trigonal GeBi4Te7 in #164 by optB88-vdW => calculated width of the largest electronic gap close to E_F 0.487 eV, calculated E_gap (HOMO-LUMO) 0.487 eV [measured: band gap = 0.22 eV (0 K, intrinsic conductivity against temperature)]
tetragonal CuAuNi2 in #99 by HSE06 (remark: doubtful: the run may have ended in a false, metastable or unconverged electronic or spin state) => magnetic moment 0.43 μ_B/atom
HgZn2Te3 in Pm, Ga substituting for Zn (site 4 of 4), 1 in 8 by MS-B86bl (remark: doubtful: it includes the strain energy of another functional's geometry) => substitutional energy 0.86 eV
Ba2PdAuAl4 in Amm2, neutral Ba vacancy (19-fold site), 32-atom cell by r²SCAN => electronic density of states near the Fermi level (within about 0.4 eV) 0.464 states/eV per atom
Sc2GaAlO6 in R-3 by PBEsol => bulk modulus B 163 GPa
orthorhombic SnGa2Y5 in #69, In_{Sn} defect, sublattice concentration 1/4 by PBEsol (remark: doubtful: it relaxed to a cell whose proportions differ from the given one's by over 8%) => substitutional energy 0.88 eV
triclinic AgCuBrCl3 in #1 by v2-sregTM (remark: doubtful: a missing or small moment may come from starting with too little spin, or none) => calculated E_gap 0.00 eV
Sc6IrAg5 in Cmmm by HISS => calculated E_gap 0.00 eV
monoclinic WNbB in #11 by r²SCAN => electronic density of states near the Fermi level (within about 0.4 eV) 0.285 states/eV per atom
Zr2Co3Al in P63/mmc, (10-10) surface, 4.4 Å film by r2SCAN+rVV10 => surface energy σ 2.45 J m-2
tetragonal Ag2Au3 in #139, (1 1 0)-oriented surface, 8.1 Å thick film by HSE06 => electron work function 4.52 eV
triclinic ZrCu2STe2 in #2, neutral V_{Te} defect (4-fold site), supercell size: 24 atoms, reference: pure elements by r²SCAN => formation energy 3.38 eV